Computed values

Zn2CdSe3 in #44, at 1 GPa by DFT (PBEsol) => frequency of the lowest Γ-point optical mode (negative values denote imaginary frequencies) 47.80 cm^-1
Pd9In2Sn in P-3m1 by r2SCAN meta-GGA => ρ_calc 11.30 g/cc, ⟨d_NN⟩ 2.819 Å, a 5.656 Å, c-axis length 6.928 Å, avg. distance from Sn to its 12 NNs 2.823 Å, avg. distance from In to its 12 NNs 2.831 Å
In2AlCo4Ge in #47, +4.5% biaxial strain in the (001) plane, other dimensions held by r2SCAN meta-GGA => near-Fermi-level density of states (DOS, window half-width ≈ 0.2 eV) 0.539 states/eV per atom, DOS spin polarization near E_F -25.43 %, largest single-site spin moment (m_max) 1.123 Bohr magnetons, energy difference ΔE with respect to the unstrained lattice 51.37 meV atom⁻¹, mean biaxial stress (tension positive) 11.90 GPa
CaAuPdGe2 in I-4m2 by r2SCAN+rVV10 => calculated band gap 0.0 eV
Lu2Se3 (lutetium(III) selenide) in #12 by r2SCAN meta-GGA => mean distance d_avg of the 6 nearest atoms from the Lu site 2.807 Å
SrPb2S3 in #164 by DFT-LDA => second-order elastic constant C13 50.97 GPa, second-order elastic constant C33 94.03 GPa, second-order elastic constant C44 52.98 GPa, Voigt-Reuss-Hill Poisson ratio ν_VRH 0.274, polycrystalline longitudinal sound velocity 4.114 km s⁻¹, S-wave velocity of the polycrystalline material 2.295 km s⁻¹
zinc-blende ZnTe, +4.5% shear strain between [110] and [001] by r2SCAN+D3(BJ) => calculated minimum direct band gap 1.776 eV; vs measured: unstrained ZnTe (F-43m): band gap = 2.26 eV (298 K)
Ti2TaN3 in #157 by vdW-DF2 => V/N 13 Å^3/atom
InGaSTe2 in Cc by DFT (PBEsol) => formation energy -0.4 eV per atom
TiS3 (titanium trisulfide) in #63 by r2SCAN+D3(BJ) => V/N 19 Å^3/atom; vs measured: TiS3 (P21/m): volume = 18.12 Å³/atom (293 K, diffraction)
SrCaAg2Cl6 in #146 by vdW-DF3-opt2 => V/N 26 Å^3/atom
GeSeSO8 in #8 by rVV10 => formation energy -1.0 eV per atom
SrCaO2 in P4/mmm, at 2 GPa by r2SCAN-L => V/N 15 Å^3/atom
Ba2GeSe4 in #11 by HSE06 hybrid DFT => ρ_calc 4.965 g/cc, ⟨d_NN⟩ 2.614 Å, a 7.150 Å, b 7.129 Å, c-axis length 9.177 Å, angle between the a and c axes of the conventional cell 108.5 deg; vs measured: a = 6.996, b = 7.094, c = 9.174 Å (diffraction structure determination, on the paper's own axes)
InCuSr2O3Se in #129 by HSE06 hybrid DFT => ρ_calc 5.905 g/cc, ⟨d_NN⟩ 2.289 Å, a 4.124 Å, c-axis length 15.89 Å, mean distance d_avg of the 4 nearest atoms from the Se site 2.531 Å; vs measured: a = 4.126 Å (powder XRD)
Fe2CaSi2 in #139, -2% uniaxial strain along [100] by DFT (PBEsol) => total magnetic moment per atom 0.3 μ_B/atom